Benchmark for Sr2FeWO6 (P21/c)

Volume: measured: 12.57 Å³/atom (diffraction) | calculated: HSE06 12.6 Å³/atom; PBE+U 13.25 Å³/atom; r2SCAN+U 12.69 Å³/atom; r2SCAN 12.37 Å³/atom; PBE 12.71 Å³/atom
Néel temperature: measured: 39 K (double perovskite); 40 K; 35 K (roughly, from the magnetic response, on a polycrystal) | calculated: r2SCAN+U 18 K